DFT results

Formula; Symmetry; Case; expt.; Method; Remark; Result
cubic CrFeCoPb; F-43m; -; -; PET-OMat-S (machine-learned potential); -; volume 14 A^3/atom
hexagonal Mn3Pb; P63/mmc; -; -; r2SCAN meta-GGA; -; "density of states within about 0.2 eV of the Fermi energy 0.680 states/eV per atom; degree of spin polarisation around EF -57.68 %; largest local magnetic moment (spin contribution) 4.060 μ_B"
hexagonal HoCo3B2; P6/mmm; uniaxially strained by +1.5% along [11-20]; unstrained HoCo3B2 (phase not stated): ordered moment = 5.08 μB (for Ho, 4.5 K, neutron diffraction); LDA+U; -; largest local magnetic moment (spin contribution) 3.944 μ_B
cubic VMnAl2; F-43m; uniaxially strained by -3% along [110]; -; rSCAN; -; theoretical minimum direct band gap 0.545 eV
tetragonal ordered Ga0.5Al0.5N; P4/nmm; at a pressure of 10 GPa; -; GGA-PBEsol; -; theoretical band gap Eg 2.2 eV
orthorhombic V3Ag; Cmmm; -; -; GGA-PBEsol; -; volume 14 A^3/atom
monoclinic TaSeS; P2/m; -; -; r2SCAN meta-GGA; doubtful: it includes the strain energy of another functional's geometry; formation energy from the elements -1.1 eV per atom
tetragonal HfNi2Si2; I4/mmm; +2% uniaxial deformation along [001], cell otherwise fixed; -; HSE06 hybrid DFT; -; "density of states within about 0.2 eV of the Fermi energy 0.351 states/eV per atom; elastic strain energy 4.828 meV per atom; uniaxial stress σ (positive in tension) 5.517 GPa"
MgCd2ZnSe4; Cm; -; -; MACE-MPA-0 (machine-learned potential); -; volume 28 A^3/atom
NaCl-type gallium monotelluride; -; uniaxially strained by -2% along [111]; unstrained GaTe (C2/m): highest zone-centre phonon = 284 cm⁻¹ (Raman scattering); PET-OMat-S (machine-learned potential); without LO-TO splitting; highest optical phonon frequency at Γ 78 cm⁻¹
monoclinic TiNiSi4; C2/m; -; -; GGA-PBEsol; -; volume 14 A^3/atom
rhombohedral SrNiF6; R-3m; at a pressure of 12 GPa; -; HSE06 hybrid DFT; without LO-TO splitting; highest optical phonon frequency at Γ 699 cm⁻¹
La3Y2Ta2O12; Cm; -; -; r²SCAN+D3(BJ)-ATM; doubtful: a missing or small moment may come from starting with too little spin, or none; density of states within about 0.4 eV of the Fermi energy 0.102 states/eV per atom
triclinic As4O7; P-1; -; -; GGA-PBEsol; -; "lowest zone-center optical phonon frequency (negative if imaginary) 49.79 cm⁻¹; mean high-frequency relative permittivity 4.757; n_avg (long-wavelength limit, mean over directions) 2.181"
β-tellurium(VI) oxide; -; -4.5% (11-20) biaxial strain; -; GGA-PBEsol; -; "elastic strain energy 48.69 meV per atom; mean in-plane normal stress in the tension-positive convention -15.96 GPa"
InAl3P3As; Pmm2; on the lattice of GaAl3P3As; -; r2SCAN meta-GGA; -; "average nearest-neighbor distance 2.365 Å; mean In-site bond distance (CN = 4) 2.485 Å"
BaCu2TiS3Se; P1; -; -; M08-HX; -; theoretical band gap Eg 4.6 eV
hexagonal mercury monoxide; -; (11-20) biaxial strain, ε∥ = +4.5%, ε⊥ = 0; -; BLYP+D3; -; theoretical minimum direct band gap 0.760 eV
hexagonal AgTlTe; P-6m2; -; -; GGA-PBEsol; -; lowest zone-center optical phonon frequency (negative if imaginary) 17.38 cm⁻¹
Ba2TlVO6; Fm-3m; -; -; r2SCAN meta-GGA; doubtful; reciprocal of the direction-averaged inverse hole effective mass 1.491 m_e
rhombohedral elemental bismuth; -; -1.6% (11-20) biaxial strain; unstrained Bi (R-3m): volume = 34.99 Å³/atom (4 K, diffraction); DFT-LDA; -; volume 33 A^3/atom
rhombohedral PtMn; R-3m; -; PtMn (P4/mmm): band gap = 0 eV (metallic, no gap); DFT-LDA; "not the ground state; doubtful"; theoretical band gap Eg 0.0 eV
orthorhombic MnAs2; Pnnm; -; -; DFT-LDA; -; volume 15 A^3/atom
rocksalt zirconium(III) nitride; -; -1.6% (111) biaxial strain; -; r²SCAN-L; -; "density of states within about 0.2 eV of the Fermi energy 0.332 states/eV per atom; average Fermi velocity 9.840 10⁵ m/s; mean in-plane normal stress in the tension-positive convention -7.002 GPa"
orthorhombic lanthanum orthotantalate; -; -3.6% (010) biaxial strain; -; HSE06 hybrid DFT; -; theoretical minimum direct band gap 5.433 eV
tetragonal Rb2SeCl4IBr; I4mm; applied [100]–[001] shear of +0.75%; -; r²SCAN+D3(BJ)-ATM; -; theoretical minimum direct band gap 2.284 eV
MgHg4Se4Te; I-4m2; +1.2% biaxial strain in the (001) plane; -; optB88-vdW; -; theoretical band gap Eg 0.0 eV
monoclinic Ca4TeSIBr; P2/m; -; -; optPBE-vdW; -; formation energy from the elements -1.7 eV per atom
NiSi2; I4/mcm; -; NiSi2 (Fm-3m): volume = 13.17 Å³/atom (diffraction); WC; -; volume 12 A^3/atom
Mg2Zn2SeTe3; P-4m2; +2.25% shear strain between [100] and [001]; -; HSE06 hybrid DFT; -; "theoretical minimum direct band gap 2.488 eV; elastic strain energy 1.040 meV per atom; tangential stress 0.500 GPa"
Li2BaP2; I4/mmm; -; -; DFT-LDA; -; volume 19 A^3/atom
rhombohedral CaPdAuZn; R3m; lattice parameters set to CaPdCuZn values; -; r2SCAN meta-GGA; -; "resistivity–mean free path product in the basal plane 11.57 10⁻¹⁶ Ω m²; ρλ product along [001] 19.91 10⁻¹⁶ Ω m²"